revPBE run on BaSc2SnO6 (#155) finished: calculated band gap = 1.33 eV
HSE06@PBE run on alpha-dipotassium ditelluride finished: calculated band gap = 0.94 eV
DFT (PBEsol) run on ZrCo6Ge3Si3 (P-6m2), +2.4% biaxial strain in the (0001) plane, other dimensions held finished: calculated band gap = 0.00 eV
GW (G0W0 from PBE) run on NaBr (sodium bromide) (#225), same cell size and shape as NaCl finished: calculated band gap = 7.20 eV [experiment: unstrained NaBr (NaCl structure, Fm-3m): band gap = 7.5 eV]
DFT (PBE) run on perovskite RbMnF3 (Pm-3m) finished: calculated band gap = 2.80 eV
DFT (PBE) run on monoclinic zirconium dioxide (#14), at 4 GPa finished: calculated band gap = 3.80 eV [experiment: ZrO2 (P21/c) at ambient pressure: band gap = 5.5 eV]
HSE06@PBE run on Sn3S5Se (#156), +3% strain along the [0001] axis, no transverse cell relaxation finished: calculated band gap = 1.43 eV
GLLB-SC run on KNbCl6 (potassium hexachloroniobate(V)) (#216), +0.8% equibiaxial strain in (001) finished: calculated band gap = 3.69 eV
GW (G0W0 from LDA) run on h-BN (P63/mmc), at 1 GPa finished: calculated band gap = 4.79 eV [experiment: BN (hexagonal, P63/mmc) at ambient pressure: band gap = 5.9 eV]
PBE0@PBE run on YNbO4 (yttrium niobate) (#52), same cell size and shape as BiNbO4 finished: calculated band gap = 5.97 eV [experiment: unstrained YNbO4 (C2/c): band gap = 4.4 eV (transmittance)]
DFT (LDA) run on SnSSe (#12), -2.25% strain along the [010] axis, no transverse cell relaxation finished: calculated band gap = 0.54 eV [experiment: SnSSe (alloy, P-3m1): band gap = 1.59 eV (nanostructure, diffuse reflectance)]
DFT (PBEsol) run on Na3LiS4 (#156), -1% equibiaxial strain in (0001) finished: calculated band gap = 1.09 eV
WC run on Ag2TaNbO6 (#148) finished: calculated band gap = 1.40 eV
WC run on HfZrO4 (HZO) (#11), -1.5% (010) biaxial strain, out-of-plane dimension fixed finished: calculated band gap = 4.14 eV
DFT (PBEsol) run on BaCdAsF (#129), +3% strain along the [001] axis, no transverse cell relaxation finished: calculated band gap = 0.99 eV
hybrid DFT (HSE06) run on Cd2SSe (#156), +1% axial strain in the [0001] direction finished: calculated band gap = 1.31 eV
DFT (PBE) run on CdInTeSe (P4/mmm), +1.5% uniaxial strain along [110] finished: calculated band gap = 0.00 eV
PBE0@PBE run on Y2O3 (yttria) (#167), -2.4% (11-20) biaxial strain, out-of-plane dimension fixed finished: calculated band gap = 6.90 eV [experiment: unstrained Y2O3 (Ia-3): band gap = 5.5 eV]
DFT (PBE) run on AlBAs2 (#160) finished: calculated band gap = 0.44 eV
DFT (PBEsol) run on ScTaInC (#187) finished: calculated band gap = 0.00 eV
DFT (r2SCAN) run on Ti5CN4 (#12), +2.25% shear, axes [001] and [010] finished: calculated band gap = 0.00 eV
hybrid DFT (HSE06) run on 4H-GeC (P63mc), -1% biaxial strain in the (0001) plane finished: calculated band gap = 3.09 eV
DFT (PBE) run on vanadium dioxide(B) (#12), +0.8% equibiaxial strain in (001) finished: calculated band gap = 0.00 eV [experiment: VO2 (C2/m): band gap = 0.6 eV (give or take 0.1, in a phase that strain holds, at an unstated temperature, by infrared spectroscopy and ellipsometry, on a twinned crystal)]
HSE06@PBE run on Sn8S3Se3Te2 (Pm), +3% uniaxial strain along [100] (remark: doubtful: the k-points may have missed a band edge, or a crossing of bands) finished: calculated band gap = 0.73 eV
DFT (LDA) run on In3GaS6 (#146), +3% equibiaxial strain in (0001) finished: calculated band gap = 0.00 eV
GW (G0W0 from PBE) run on LiH (lithium hydride) (#225), -2.4% equibiaxial strain in (111) finished: calculated band gap = 4.78 eV
DFT (r2SCAN) run on CsCl-type MgAu, +3% equibiaxial strain in (111) finished: calculated band gap = 0.00 eV
PW91 run on BaHCl (barium hydride chloride) (#194), same cell size and shape as SrHCl finished: calculated band gap = 2.96 eV
LDA (VWN) run on cubic perovskite GeTiO3 finished: calculated band gap = 2.01 eV
HSE06@PBE run on Bi4SeTe5, two-dimensional crystal, in-plane uniaxial ε = +3.6%, ⊥ shortest lattice translation, other dimensions kept constant finished: calculated band gap = 1.00 eV
hybrid DFT (HSE06) run on Li2ScYS4 (#12), same cell size and shape as Li2ScBiS4 finished: calculated band gap = 2.75 eV
WC run on TaNb3P4 (P1), Cm order finished: calculated band gap = 0.00 eV